First-principles data

r²SCAN+D3(BJ)-ATM predicts that Hf2 O7 Sc2 (No. 12) has a calculated energy gap of 5.00 eV.
LDA gives ordered In0.2Al0.8P0.2Sb0.8 (No. 160) a calculated energy gap of 0.00 eV.
LDA gives Ga3 N1 Sb2 (No. 119) a calculated energy gap of 0.00 eV.
HSE06 predicts that Ba4 Hg1 (No. 87) has a calculated energy gap of 0.00 eV.
r²SCAN gives Al3 Bi1 In1 P3 (No. 156) (remark: doubtful: the gap is so narrow that the bands may be crossed or inverted) a calculated energy gap of 0.09 eV.
HSE06 gives CsKPdH2 (R3m) (on the lattice of CsRbPdH2) a calculated energy gap of 2.57 eV.
HSE06 gives Cs1 Se3 Y1 Zn1 (No. 63) (at the lattice parameters of CsYCdSe3) a calculated energy gap of 3.16 eV. When unstrained Cs1 Se3 Y1 Zn1 (orthorhombic, Cmcm) is measured, the band gap is 2.29 eV (single crystal, (001) face).
BEEF-vdW gives La1 Zr3 (No. 65) a calculated energy gap of 0.00 eV.
DSH gives Bi1 Br1 Ca4 Cl1 P1 (No. 10) a calculated energy gap of 1.66 eV.
PBEsol predicts that Ni2Ag5 (C2/m) has a calculated energy gap of 0.00 eV.
HSE06 predicts that LuAlO3 (R-3c) (on the lattice of LaAlO3) has a calculated energy gap of 6.11 eV.
LDA gives CaLa2Se3 (P-3m1) (on the lattice of BaLa2Se3) a calculated energy gap of 0.00 eV.
r²SCAN predicts that Mg3 Ni1 O4 (No. 221) (uniaxial strain ∥ [110]: +1.5%) has a calculated energy gap of 2.79 eV.
optB88-vdW gives Mg1 O5 Ti1 Zr1 (No. 36) (at p = 2 GPa) a calculated energy gap of 3.31 eV.
r²SCAN gives Ge2 Si4 Ti2 V1 (No. 21) a calculated energy gap of 0.00 eV.
LDA predicts that Ga1 Hg1 S1 Te1 (No. 164) has a calculated energy gap of 0.00 eV.
HSEsol predicts that Ag1 Cu1 In2 S4 (No. 121) has a calculated energy gap of 1.00 eV.
HSE06 gives Cu2 O2 Sr1 (No. 141) (+1.5% (001) biaxial strain, out-of-plane dimension fixed) a calculated energy gap of 3.33 eV. Experimentally, unstrained Cu2 O2 Sr1 (I41/amd) has a band gap of 3.3 eV.
r²SCAN predicts that Rb2LaScS4 (P2/m) has a calculated energy gap of 2.38 eV.
HISS gives ordered InP0.6As0.4 (No. 44) a calculated energy gap of 1.25 eV. In experiments on InP0.6As0.4 (alloy, F-43m), the band gap is 0.93 eV (film, 4 K, photoluminescence).
PBEsol gives Zn2AlNO2 (Cmc21) a calculated energy gap of 1.78 eV.
evGW0@r²SCAN gives ordered BaCaSi0.5Ge0.5S4 (No. 6) a calculated energy gap of 4.53 eV.
HISS gives ordered Cu2Al0.5Ga0.5S3 (No. 8) (biaxially strained by +1.2% in the (001) plane) a calculated energy gap of 0.00 eV.
RS-DDH predicts that Na3TeO3F3 (R3) (at 12 GPa) has a calculated energy gap of 7.38 eV.
HSE06 gives Cu2 Si2 Y1 (No. 139) a calculated energy gap of 0.00 eV.
optB86b-vdW predicts that Sn3Se4Te2 (P-3m1) has a calculated energy gap of 0.00 eV.
PBEsol predicts that Ba1 Br1 P1 Sr1 (No. 160) has a calculated energy gap of 1.29 eV.
M06-SX predicts that Ba1 O2 Zn1 (No. 63) (-1.5% (001) biaxial strain, out-of-plane dimension fixed) has a calculated energy gap of 4.39 eV.
HSE06 gives Al1 Nb1 O4 (No. 65) (uniaxial strain ∥ [100]: +3%) a calculated energy gap of 2.93 eV.
SCAN+rVV10 predicts that Au2HgSiS3Te (Cm) (+0.75% biaxial strain in the (001) plane) has a calculated energy gap of 0.19 eV.
rev-vdW-DF2 gives Ga1 Hg1 Sb1 Te1 (No. 160) a calculated energy gap of 0.00 eV.
LDA (VWN) predicts that Mo3 Nb2 Ti1 (No. 35) (biaxially strained by +3.6% in the (100) plane) has a calculated energy gap of 0.00 eV.